compound & space group & system & theory & remark & result & observed \\
\hline
ordered Al$_{0.5}$In$_{1.5}$PO$_{5}$ & P1 & - & DFT (PBEsol) & - & volume per atom 12.4 Å3/atom & - \\
CdZnSe2 & P3m1 & - & hybrid DFT (HSE06) & - & theoretical electronic band gap 1.94 eV & CdZnSe2 (alloy, F-43m): band gap 2.1 eV (experimental value quoted from Adachi's 2009 compilation) \\
HfTiNbN3 & I4mm & - & MACE-MPA-0 (machine-learned potential) & without LO-TO splitting & highest-frequency Γ mode without LO–TO splitting 564 cm⁻¹ & - \\
Sr2HfTiO6 & I4/m & (100) surface, 8.4 Å film & DFT (PBEsol) & - & γ$_{surf}$ 1.22 J/m^2 & - \\
In$_{6}$SbAs$_{4}$P & Cm & neutral interstitial Sb (Sb$_\text{i}$), 36-atom supercell & DFT (PBEsol) & - & largest displacement magnitude among host-lattice atoms 1.363 angstrom & - \\
CrWMo$_{2}$O$_{12}$ & P4 & - & DFT (LDA) & doubtful: it includes the strain energy of another functional's geometry & ΔE$_{f}$ -2.18 eV/atom & - \\
MgZn$_{2}$O$_{3}$ & Cm & - & DFT (PBE) & - & a 11.94 angstrom; cell parameter along the b axis 3.300 angstrom; unit cell dimension c 7.752 angstrom & - \\
B20 ruthenium monosilicide & - & - & DFT (LDA) & - & a 4.664 angstrom & a = 4.703 Å (FeSi type) \\